DFT results

In2Ga2P3Sb (Amm2) (-1.6% uniaxial strain along [100]) was studied in LDA, where its strain energy per atom equals 1.940 meV per atom and its axial stress under uniaxial loading (tensile positive) equals -1.604 GPa.

Within GGA-PBE, L12 Pt3Ni (Pm-3m, #221) (remark: not the ground state) is found to have an electronic density of states near the Fermi level (within about 0.2 eV) of 1.651 states/eV per atom, a spin polarization ratio near the Fermi energy of -44.30 % and a maximum spin magnetic moment on a single atom of 0.767 Bohr magnetons.

In5PAs2Sb2 (Imm2, #44) was studied in GGA-PBE, where its cell volume per atom equals 31.5 A^3/atom.

LaO2 (Fm-3m) (at 4 GPa) was studied in GGA-PBEsol, where its cell volume per atom equals 14.8 A^3/atom.

Ba2HgB2O6 (R-3m) (at 5 GPa) was studied in GGA-PBE, where its volume change equals -5.984 %.

Within CHGNet 0.3.0 (machine-learned potential), orthorhombic BiNiO3 (Pnma) (+2% biaxial strain in the (001) plane) is found to have a cell volume per atom of 12.0 A^3/atom.

Within AM05, Ga2AlAs3 (Cm) is found to have a cell volume per atom of 23.3 A^3/atom.

TiMoN2 (R-3m, #166) was studied in r²SCAN, where its heat of formation equals -1.09 eV atom⁻¹.

Cd4Se3S (Pm-3m, #221) (+2% biaxial strain in the (001) plane, other dimensions held) was studied in LDA (remark: doubtful), where its electronic density of states near the Fermi level (within about 0.2 eV) equals 0.197 states/eV per atom.

HfCrC (P3m1, #156) was studied in LDA, where its theoretical energy band gap equals 0.00 eV.

ZnPb2SnO5 (P3m1, #156) (+1.6% biaxial strain in the (0001) plane, other dimensions held) was studied in rev-vdW-DF2, where its average nearest-neighbor distance ⟨dNN⟩ equals 2.174 Å, its minimum distance from Sn to its nearest neighbors equals 2.153 Å and its longest center-to-vertex distance in the Sn coordination polyhedron equals 2.212 Å.

In4GaSb5 (R3m, #160) was studied in LDA (remark: doubtful), where its electronic density of states near the Fermi level (within about 0.2 eV) equals 0.035 states/eV per atom.

Within r²SCAN, Na4CuPdF8 (P-1, #2) (-0.8% biaxial strain in the (100) plane) is found to have a maximum spin magnetic moment on a single atom of 0.762 Bohr magnetons.

Pb6Se5Te (P3m1, #156) was studied in SevenNet-0 (machine-learned potential), where its cell volume per atom equals 38.6 A^3/atom.

Within MACE-MPA-0+D3(BJ) (machine-learned potential), Ga6Al2NP7 (Pm, #6) (-1.6% biaxial strain in the (100) plane) is found to have a cell volume per atom of 18.6 A^3/atom.

MoO2Se (P4/mmm, #123) (at 5 GPa) was studied in GGA-PBE, where its cell volume per atom equals 17.7 A^3/atom.

HfSnO4 (Cmmm, #65) was studied in LDA, where its cell volume per atom equals 12.0 A^3/atom.

In the lab, V2O5 (Pmmn) shows a smallest direct gap of 2.3 eV (powder, diffuse reflectance). Within HSE, δ-V2O5 (C2/c, #15) is found to have a theoretical direct gap Eg,dir of 2.691 eV.

Within WC, LuTl3 (Pm-3m, #221) is found to have a heat of formation of -0.21 eV atom⁻¹.

Within LDA (VWN), Au2InAl3 (Fmm2, #42) is found to have a theoretical energy band gap of 0.00 eV.

Within revPBE, ZnMn2S4 (Fd-3m, #227) is found to have a magnetization M of 0.57 μB per atom.

Within GGA-PBEsol, PdCu4Al4Sn (Cm) (+1% biaxial strain in the (001) plane) is found to have a strain energy per atom of 1.667 meV per atom and a half-trace of the in-plane stress tensor (compression negative) of 2.016 GPa.

KInOSe (Pmm2) (+2.4% uniaxial strain along [100]) was studied in GGA-PBEsol, where its electronic density of states near the Fermi level (within about 0.2 eV) equals 0.125 states/eV per atom, its strain energy per atom equals 3.217 meV per atom and its axial stress under uniaxial loading (tensile positive) equals 1.811 GPa.

RbKNb2O6 (P4/mmm, #123) (+0.8% uniaxial strain along [001]) was studied in B3LYP, where its theoretical direct gap Eg,dir equals 3.187 eV.

Within GGA-PBE, CsPbBr2Cl (P4/mmm, #123) (+2% biaxial strain in the (110) plane) is found to have a cell volume per atom of 42.3 A^3/atom.

Within Stillinger-Weber (force field), HgCdSTe (R3m, #160) (at 1 GPa) is found to have a cell volume per atom of 28.4 A^3/atom.

CoAl2O4 spinel was studied in r²SCAN (remark: not the ground state), where its magnetization M equals 0.43 μB per atom.

Within SevenNet-0 (machine-learned potential), TiBiAl2O6 (R3, #146) is found to have an elastic modulus C44 of 62.11 GPa.

Experimentally, unstrained W2C (orthorhombic, Pbcn) has a band gap of 0 eV (metallic, no gap). Within GGA-PBE, zeta-Fe2N-type W2C (+0.8% uniaxial strain along [001]) is found to have a theoretical energy band gap of 0.00 eV.

Within PBE+U, Ba2NiB6O12 (R-3) is found to have a lattice parameter a of 7.118 Å and a unit cell dimension c of 16.88 Å.

ScInAl4N6 (Cm, #8) (+3% biaxial strain in the (001) plane, other dimensions held) was studied in GGA-PBE, where its conduction-band effective mass equals 0.28 m_e.

V2W2Se7Te (P3m1, #156) (on the lattice of Ta2W2Se7Te) was studied in LDA (remark: doubtful: the smearing may have much effect on the result), where its magnetization M equals 0.11 μB per atom.